Calculated properties

## wurtzite GaP in P63mc, +3% biaxial strain in the (11-20) plane
GW (G0W0@PBE) results
calculated minimum direct band gap: 1.885 eV
measured: GaP (wurtzite, P63mc): band gap = 2.13 eV (nanostructure, 4 K)

## In3AlN4 in R3m
WC results
remark: doubtful: the gap is so narrow that the bands may be crossed or inverted
calculated minimum direct band gap: 0.141 eV

## Ti2ZrPb3O9 in Pm, [100]–[010] shear strain: +1.5%
PBEsol results
calculated minimum direct band gap: 2.284 eV

## ordered Sn0.5Ge1.5SiN4 in Pm, +3.6% biaxial strain parallel to (001)
HSE06@PBE results
calculated minimum direct band gap: 3.441 eV

## BiHfBaNaO6 in F-43m
HSE06@PBE results
calculated minimum direct band gap: 3.239 eV

## ordered HfSnSe0.5S3.5 in P1, +1.5% biaxial strain parallel to (001)
HSE06@PBE results
calculated minimum direct band gap: 0.617 eV

## AsI3 in R-3, pressure: 1 GPa
rev-vdW-DF2 results
calculated minimum direct band gap: 1.872 eV

## BaPbZr2O6 in Pmm2
RPBE results
calculated minimum direct band gap: 3.692 eV